We ran GGA-PBEsol on MnAl (P4/mmm) (at 15 GPa) and found that its volume is 11.5 Å³/atom.
We ran GGA-PBEsol on WPtCd (P4/nmm) (-3% biaxial strain in the (001) plane) and found that its density of states within about 0.2 eV of the Fermi level is 0.397 states/eV per atom, its energy relative to the unstrained cell is 38.87 meV/atom and its mean in-plane stress, positive in tension is -13.09 GPa.
Measurements on ScNbO4 (P2/c) find a band gap of 4.8 eV (monoclinic wolframite-type, powder, UV-vis diffuse reflectance). When wolframite-type ScNbO4 (P2/c) is calculated with ωB97X, the theoretical smallest direct gap is 10.30 eV.
When Ga1 Ru1 Zr1 (P-62m) is calculated with r²SCAN+SOC, the density of states within about 0.2 eV of the Fermi level is 0.273 states/eV per atom.
When Bi1 Ca4 I1 S2 (I4/mmm) is calculated with r²SCAN, the volume is 28.8 Å³/atom.
When Hf2 Nb1 Si1 (P4/mmm) (cell parameters taken from Hf2NbGa) is calculated with PBEsol+DMFT, the largest lasting moment of a d shell in the paramagnet is 0.135 μB, the largest instantaneous moment of a d shell is 1.726 μB and the mass enhancement of the quasiparticles is 1.054.
When Bi3 Ga1 O1 (Pm-3m) is calculated with HSE, the volume is 24.1 Å³/atom.
When Ag1 Ca1 Sb1 Sr1 (F-43m) is calculated with GGA-PBEsol (remark: without LO-TO splitting), the top optical phonon is 151 cm-1.